DFT results

lead(II) sulfide [No. 62] by HSE06 → calculated energy gap 1.7 eV; vs experimental value: PbS (Fm-3m): band gap = 0.41 eV (powder, diffuse reflectance)
KIr2As2 [No. 139] by r²SCAN → V/N 22 Å3/atom
KBH4 [F-43m] by r2SCAN+rVV10 → enthalpy of formation -0.4 eV/atom; vs experimental value: formation enthalpy = -227 kJ/mol (cubic, 298 K)
CaMgFeH6 [F-43m] by PBE → maximum longitudinal piezoelectric constant e33 1.25 C m⁻², piezoelectric charge coefficient d33 along the direction of its maximum 16.5 pC/N, maximum piezoelectric voltage constant g33 90.8 mV m/N, maximum shear piezoelectric coefficient 28.6 pC/N, hydrostatic piezoelectric coefficient dh 0.0 pC/N, largest squared coupling factor of the longitudinal thickness mode 8.1 %